First-principles data

## tetragonal HfPt₃Zn₂ (P4/mmm)
r2SCAN-L results
remark: doubtful: it relaxed to a cell whose proportions differ from the given one's by over 8%
V/N: 15.8 Å³ per atom

## wurtzite InP, -1.6% (10-10) biaxial strain
DFT-PBEsol results
V/N: 24.9 Å³ per atom
observed: unstrained InP (F-43m): volume = 25.27 Å³/atom (diffraction)

## AlGa4NP4 (R3m)
hybrid DFT (HSE06) results
V/N: 18.3 Å³ per atom

## Li2HPS4 (P1)
MACE-MPA-0 (machine-learned potential) results
V/N: 19.4 Å³ per atom

## rhombohedral BeCd₃S₂Se₂ (R3m)
PET-OMAD-S (machine-learned potential) results
V/N: 23.6 Å³ per atom

## triclinic C₁₆H₂₄Cl₂N₂O₄ (P-1), -2% (001) biaxial strain
PET-OMAD-S+D3(BJ) (machine-learned potential) results
V/N: 8.2 Å³ per atom
observed: unstrained C16H24Cl2N2O4 (P-1): volume = 8.71 Å³/atom (100 K, diffraction)

## monoclinic Mg₄WTe₃O₁₆ (C2), -3% (001) biaxial strain
DFT (r2SCAN) results
V/N: 10.5 Å³ per atom

## cubic CsFeO₂
DFT (r2SCAN) results
remark: not the ground state
V/N: 19.9 Å³ per atom

## beta-Al2TiO5 (Cmcm), +1.2% biaxial strain in the (001) plane
DFT-PBEsol results
V/N: 10.3 Å³ per atom

## monoclinic Pd₂AlGe (P2₁/c)
PET-MAD-S 1.6 (machine-learned potential) results
V/N: 15.8 Å³ per atom

## monoclinic C₂N₄O₄Te₃ (C2/c)
HSE06+D3 results
V/N: 18.9 Å³ per atom

## triclinic C₃H₆N₈O₆ (P-1)
r2SCAN+D3(BJ) results
V/N: 9.8 Å³ per atom
observed: volume = 10.13 Å³/atom (298 K, diffraction)

## hexagonal Sc₂Zn₂SiGe (P-6m2)
DFT-PBEsol results
V/N: 16.4 Å³ per atom

## tetragonal TiMnRu₂ (P4/mmm)
MACE-MPA-0 (machine-learned potential) results
V/N: 14.0 Å³ per atom

## monoclinic Y₂WMoGe₂C (Cm)
DFT (r2SCAN) results
V/N: 18.1 Å³ per atom

## orthorhombic Pt₂Al (Pnma), -1.2% (010) biaxial strain
EAM (force field) results
remark: doubtful: it relaxed to a cell whose proportions differ from the given one's by over 8%
V/N: 14.9 Å³ per atom

## skippenite (Bi2Se2Te) (R-3m), +4.5% biaxial strain in the (11-20) plane
PET-OMat-S+D3(BJ) (machine-learned potential) results
V/N: 32.1 Å³ per atom
observed: unstrained Bi2Se2Te (R-3m): volume = 29.43 Å³/atom (diffraction)

## delafossite ScCuO₂ (R-3m)
TPSS results
V/N: 13.0 Å³ per atom
observed: volume = 12.75 Å³/atom (diffraction)

## Pb2HgZnSe4 (Pmmm)
MACE-MPA-0 (machine-learned potential) results
V/N: 26.4 Å³ per atom

## tetragonal LiNaAl₂Se₄ (I-42m)
PET-MAD-S 1.6 (machine-learned potential) results
V/N: 24.8 Å³ per atom

## cubic LiTiPtGa (F-43m)
WC results
V/N: 14.0 Å³ per atom

## rhombohedral LaYO₃ (R-3), 9 GPa
WC results
V/N: 14.7 Å³ per atom

## Cr3Si-type V₃Ni
MACE-MPA-0 (machine-learned potential) results
V/N: 12.6 Å³ per atom

## tetragonal Rb₂SrF₂I₂ (I4/mmm)
DFT-PBEsol results
V/N: 31.1 Å³ per atom

## rhombohedral Zr₂Ti₂C₃N (R-3m)
DFT-PBEsol results
V/N: 11.2 Å³ per atom

## tetragonal Al₃B₂As₅ (I-4m2)
SCAN results
V/N: 18.9 Å³ per atom

## hexagonal CrW₃C₂N₂ (P-6m2)
vdW-DF3-opt2 results
V/N: 9.8 Å³ per atom

## orthorhombic Cd₃Hg₂S₅ (Imm2)
CHGNet 0.3.0+D3(BJ) (machine-learned potential) results
V/N: 25.6 Å³ per atom

## trigonal CoNiCl₆ (P-31m)
rev-vdW-DF2 results
V/N: 21.1 Å³ per atom

## cubic PuIn₂ (Fd-3m)
hybrid DFT (HSE06) results
V/N: 25.6 Å³ per atom

## monoclinic ZrTi₄Ir (C2/m)
DFT (r2SCAN) results
V/N: 17.3 Å³ per atom

## monoclinic Hf₂W₃Ni (C2), 8 GPa
DFT-PBEsol results
V/N: 16.0 Å³ per atom